Computed values

At the PET-OMat-S (machine-learned potential) level, Nb$_6$CuAg$_3$ (Amm2) shows a ΔH$_f$ of 0.11 eV atom⁻¹.
According to HSE06, CdZnSSe (R3m) has a calculated energy gap of 1.65 eV. In experiments on Cd0.5Zn0.5S0.5Se0.5 (wurtzite, P63mc), the band gap is 2.45 eV (film, 300 K, optical transmission).
According to r2SCAN, In3BP4 (P-4m2) (remark: doubtful) has a conduction-band effective mass of 0.27 m₀.
At the r2SCAN level, CGe3Si6 (Imm2) shows a volume of 18.9 Å³/atom.
According to AM05, Na$_4$AuCl$_3$ (Pm$\bar{3}$m) has a volume of 24.8 Å³/atom.
At the HSE06 level, YZn$_2$Ga$_2$ (Fmmm) shows a calculated energy gap of 0.00 eV.
At the r2SCAN level, MgGaAlSeS$_2$Te (P1) shows a highest Γ-point phonon frequency of the simulation cell of 431.6 cm^-1 and an enthalpy of mixing ΔH$_{mix}$ from the P1 end members MgGaAlSe$_3$Te and MgGaAlS$_3$Te of 1.961 meV atom⁻¹.
According to r2SCAN, Ga$_2$Al$_3$P$_3$Sb$_2$ (R3m) (same cell size and shape as Ga$_2$Al$_3$P$_3$As$_2$) has a ⟨d$_{NN}$⟩ of 2.363 Å and an average of the 4 shortest interatomic distances from the Sb site of 2.505 Å.
According to r2SCAN, WMoRhCu (Pmmm) has an electrical resistivity at 300 K of 34.7 uOhm cm.
According to HSE06, CaAuZn$_2$Ge (I4mm) has a compression modulus of 72 GPa.
According to HSE06, Ti$_4$Ta$_4$SiGe$_3$ (Amm2) ((100)-plane biaxial strain: +2.4%) has a volume of 17.5 Å³/atom.
At the r2SCAN level, CdSnAsSb (I2$_1$2$_1$2$_1$) shows a lattice constant a of 6.320 Å, a unit cell dimension b of 6.389 Å, a unit-cell edge length c of 12.52 Å, a crystallographic density D$_x$ of 5.620 g/cm³ and a ⟨d$_{NN}$⟩ of 2.703 Å.
According to PBEsol+DMFT, ordered Ti$_{0.5}$Hf$_{0.5}$Zn$_2$ (F$\bar{4}$3m) (same cell size and shape as TiNbZn$_4$) has a highest long-lived on-site d-electron moment in the paramagnetic (PM) phase of 0.990 Bohr magnetons, a largest instantaneous d-shell magnetic moment of 1.915 Bohr magnetons and a quasi-particle mass in units of the bare band mass of 1.584.
At the PET-OMAD-S (machine-learned potential) level, CdSiP$_2$ (I$\bar{4}$2d) shows a volume of 20.9 Å³/atom.
At the LDA level, CaSnWO$_6$ (P312) (remark: without LO-TO splitting) shows a maximum zone-center phonon frequency (no LO-TO splitting) of 784 cm^-1.
According to PBEsol, HfPtSi (F-43m) has a volume of 18.3 Å³/atom. Experimentally, HfPtSi (Pnma) has a volume of 15.91 Å³/atom (diffraction).
According to PBEsol, Mg5S4Te (I-4m2) has a m$_h$* (harmonic average over directions) of 0.624 m₀.
At the r2SCAN level, ordered Ga$_{0.5}$In$_{0.5}$S (R$\bar{3}$m) shows a volume of 21.0 Å³/atom.
According to PBEsol, WZnAl$_2$ (I$\bar{4}$m2) (+2% (001) biaxial strain, out-of-plane dimension fixed) has a lowest zone-center optical phonon frequency (negative if imaginary) of 132.0 cm^-1.
According to WC, Sn$_4$CdSe$_5$ (I4/m) has a calculated energy gap of 0.00 eV.
According to M06-SX, B$_2$PSb (R3m) has a calculated smallest direct gap of 1.777 eV.
At the r2SCAN level, PbO2 (I41/amd) (+1.5% biaxial strain in the (100) plane) shows a lowest zone-center optical phonon frequency (negative if imaginary) of 88.09 cm^-1.
At the r2SCAN level, Be$_2$ZnCdSe$_4$ (Pc) shows a one-third of the trace of the high-frequency dielectric tensor of 6.025 and a n$_∞$ (orientational average) of 2.454.
At the LAK level, TaPd2P2 (P-3m1) shows a density of states within about 0.2 eV of the Fermi energy of 0.478 states/eV per atom.
According to MACE-MPA-0+D3(BJ) (machine-learned potential), BaSbO$_3$ (R$\bar{3}$) has a volume of 15.6 Å³/atom.
According to PBEsol, K$_2$Li$_2$ThO$_4$ (C2/m) ((001)-plane biaxial strain: -2.25%) has a calculated smallest direct gap of 3.386 eV.
At the N12 level, MgRu$_2$Ge$_2$ (I4/mmm) (remark: without LO-TO splitting) shows a maximum zone-center phonon frequency (no LO-TO splitting) of 302 cm^-1.
At the r2SCAN level, Cd3Zn3Se2Te4 (Cm) shows a lattice constant a of 22.82 Å, a unit cell dimension b of 4.356 Å, a unit-cell edge length c of 7.171 Å, a crystallographic density D$_x$ of 5.598 g/cm³, a ⟨d$_{NN}$⟩ of 2.603 Å and a lattice angle β of the conventional cell of 90.06 degrees.
According to LDA, 1T-PtSe$_2$ (P$\bar{3}$m1) (+1% uniaxial deformation along [11$\bar{2}$0]) (remark: doubtful: it relaxed to a cell whose proportions differ from the given one's by over 8%) has a volume of 19.3 Å³/atom. When unstrained PtSe2 (P-3m1) is measured, the volume is 20.18 Å³/atom (diffraction).
At the SevenNet-l3i5 (machine-learned potential) level, In$_5$As$_3$S$_2$O (Pmm2) shows a ΔH$_f$ of -0.44 eV atom⁻¹.
At the HSE06 level, trigonal silver fulminate (AgNCO) (R$\bar{3}$) (at 8 gigapascals) shows a volume of 13.9 Å³/atom. When AgNCO (R-3) at ambient pressure is measured, the volume is 16.27 Å³/atom (diffraction).
At the HSE06 level, CrMo$_3$Ru$_2$ (R$\bar{3}$m) ((11$\bar{2}$0)-plane biaxial strain: +1.2%) shows a lowest zone-center optical phonon frequency (negative if imaginary) of 60.01 cm^-1.